PET-OMAD-S (machine-learned potential) predicts that LiCa2Mg [Fm-3m] (-1% biaxial strain in the (001) plane) has an elastic strain energy of 0.488 meV atom⁻¹ and a mean in-plane normal stress in the tension-positive convention of -0.255 GPa. MACE-MPA-0+D3(BJ) (machine-learned potential) predicts that ordered SnS<sub>1.8</sub>Se<sub>0.2</sub> [No. 156] has a C44 of 12.08 GPa and a Hill-averaged Poisson ratio of 0.249. MACE-MPA-0 (machine-learned potential) predicts that CoRh<sub>7</sub>Ru<sub>6</sub> [No. 156] (+1% isotropic strain within the (0001) plane) has an elastic strain energy of 5.371 meV atom⁻¹ and a mean in-plane normal stress in the tension-positive convention of 6.076 GPa. optB86b-vdW gives MoWS<sub>2</sub>Se<sub>2</sub> [No. 187] (+3.6% isotropic strain within the (0001) plane) a volume per atom of 20.2 Å3/atom. PET-OMat-S (machine-learned potential) gives Be3HgS2Se2 [R3m] a C44 of 31.13 GPa. PBEsol predicts that B<sub>4</sub>N<sub>3</sub>P [No. 25] (+3.6% axial strain in the [010] direction) has a N(E) within ~0.2 eV of E<sub>F</sub> of 0.022 states/eV per atom, an elastic strain energy of 16.74 meV atom⁻¹ and a uniaxial tensile stress (negative in compression) of 20.11 GPa. LDA+SOC predicts that ordered Hf<sub>0.5</sub>Zr<sub>0.5</sub>N [No. 187] has a N(E) within ~0.2 eV of E<sub>F</sub> of 0.260 states/eV per atom. PBE predicts that Ru2NbVN4 [Cm] has a shortest center-to-vertex distance in the Ru coordination polyhedron of 2.029 Å and a longest Ru bond length in the first coordination shell of 2.288 Å. In experiments on CaIrO3 (Cmcm) at ambient pressure, the volume is 11.31 Å³/atom (205 K, diffraction). optB88-vdW gives CaIrO3 [Cmcm] (at 16 GPa) (remark: doubtful) a volume per atom of 10.7 Å3/atom. WC gives ZnRhY<sub>2</sub> [No. 123] a volume per atom of 20.5 Å3/atom. PET-OMat-S (machine-learned potential) gives α-Si<sub>3</sub>N<sub>4</sub> (+0.8% isotropic strain within the (10-10) plane) an elastic strain energy of 1.882 meV atom⁻¹ and a mean in-plane normal stress in the tension-positive convention of 3.555 GPa. PBEsol gives BaSrSnTiO6 [Pmmm] a directionally averaged hole effective mass (harmonic mean) of 1.066 m0. r2SCAN gives CuAu-I Al<sub>0.5</sub>Ga<sub>0.5</sub>As (+1.5% isotropic strain within the (110) plane) a calculated lowest direct band-gap energy E<sub>dir</sub> of 1.366 eV. PBE gives a nanosheet of HfSeO (biaxially strained in plane by +1%) (remark: doubtful) an E<sub>vac</sub> − E<sub>VBM</sub> of 3.78 eV. HSE06 gives Mg2GaVP4 [I-4] (+2% biaxial strain in the (100) plane) a calculated band-gap energy of 0.68 eV. In experiments on InAs (zincblende, F-43m), the bulk modulus is 60 GPa. PBE predicts that wurtzite InAs [No. 186] has a compression modulus of 48 GPa. RPBE gives Ta<sub>2</sub>S<sub>5</sub> [No. 55] (remark: doubtful) a directionally averaged hole effective mass (harmonic mean) of 0.681 m0. PBE predicts that a nanosheet of MoSSe (remark: doubtful) has an EA of 3.72 eV. PET-OMat-S (machine-learned potential) predicts that a nanosheet of Pt<sub>2</sub>OTe has a frequency of the lowest Γ-point optical mode (negative values denote imaginary frequencies) of -160.3 cm^-1. LDA predicts that CdCa<sub>2</sub>Sb [No. 38] has a compression modulus of 44 GPa. As measured, WO3 (Pm-3m) has a formation enthalpy of -843 kJ/mol (ReO3 type). PBE gives WO<sub>3</sub> [No. 221] a ΔH<sub>f</sub> of -2.13 eV/atom. LAK gives Ti3Ta3Al2C4 [P-3m1] a N(E) within ~0.4 eV of E<sub>F</sub> of 0.288 states/eV per atom. PBE gives HfFe<sub>2</sub>SrO<sub>6</sub> [No. 146] (remark: doubtful) an effective mass of electrons of 8.38 m0. When unstrained PbS (Fm-3m) is measured, the volume is 25.86 Å³/atom (120 K, diffraction). PET-OMat-S (machine-learned potential) gives galena (PbS) (+0.75% isotropic strain within the (001) plane) a volume per atom of 27.4 Å3/atom. MACE-MPA-0 (machine-learned potential) gives Hf<sub>3</sub>SrBa<sub>2</sub>O<sub>9</sub> [No. 123] a Voigt–Reuss–Hill shear modulus of 97.21 GPa, a Hill Young's modulus E<sub>H</sub> of 242.7 GPa, a C11 of 311.4 GPa, a C12 of 87.06 GPa, a C13 of 85.22 GPa and a C33 of 310.0 GPa. PBEsol+D3 gives GaIn<sub>2</sub>As<sub>3</sub> [No. 119] a ΔH<sub>f</sub> of -0.24 eV/atom. LAK gives Zn<sub>3</sub>Hg<sub>2</sub>CdTe<sub>6</sub> [No. 8] (remark: doubtful: it includes the strain energy of another functional's geometry) a ΔH<sub>f</sub> of -0.36 eV/atom. optB88-vdW predicts that Al5CuMoTa [P4/mmm] (-2% (001) biaxial strain) has a calculated band-gap energy of 0.00 eV. r2SCAN gives a nanosheet of Sn<sub>3</sub>TiS<sub>8</sub> (lattice parameters set to ZrSn<sub>3</sub>S<sub>8</sub> values) an effective mass of electrons of 0.48 m0. PBEsol predicts that Cu6AlSn [Pmm2] (+3% uniaxial strain along [001]) has a volume per atom of 13.1 Å3/atom. PBEsol predicts that Ni<sub>7</sub>PdSi<sub>8</sub> [No. 8] (-1% isotropic strain within the (001) plane) has a N(E) within ~0.4 eV of E<sub>F</sub> of 0.283 states/eV per atom, an elastic strain energy of 2.364 meV atom⁻¹ and a mean in-plane normal stress in the tension-positive convention of -3.045 GPa. PBE predicts that MgZnSi2O6 [R3] has a calculated band-gap energy of 4.64 eV.